At the MACE-MPA-0 (machine-learned potential) level, La4Al2O [I4/mmm] shows a bulk modulus B0 of 50 GPa.

At the hybrid DFT (HSE06) level, La2TaNbN4O2 [Pm] shows a mean bond length between the La site and its 8 nearest neighbours of 2.698 angstrom.

According to DFT (PBEsol), NaSrHfNbO6 [F-43m] has a formation energy per atom of -3.01 eV/atom.

At the TPSS level, VFe2 [I4/mmm] (remark: doubtful: it includes the strain energy of another functional's geometry) shows a formation energy per atom of -0.12 eV/atom.

In experiments on Sr2IrO4 (I41/acd), the bulk modulus is 162 GPa (20 K, synchrotron powder XRD in a diamond anvil cell with helium). According to DFT (r2SCAN), distrontium iridium tetroxide [P2/m] has a bulk modulus B0 of 88 GPa.

At the DFT (r2SCAN) level, Hf2CoCu3Al2 [P3m1] (+0.8% uniaxial strain along [11-20]) shows a cell parameter a of 4.133 angstrom, a c-axis lattice parameter of 7.960 angstrom, a crystallographic density Dx of 9.265 g cm⁻³, a mean nearest-neighbour distance of 2.505 angstrom, a shortest Cu nearest-neighbour distance of 2.475 angstrom and a longest Cu–X distance (X = first-shell neighbor) of 2.778 angstrom.

According to SevenNet-l3i5 (machine-learned potential), V6NiSn [Pm-3] (remark: without LO-TO splitting) has a maximum zone-center phonon frequency (no LO-TO splitting) of 231 cm-1.

In experiments on Fe3Se4 (ordered NiAs type, C2/m), the saturation moment per atom is 0.0986 μB. At the DFT (r2SCAN) level, triiron tetraselenide [P63/m] shows a total magnetic moment per atom of 0.99 μB per atom.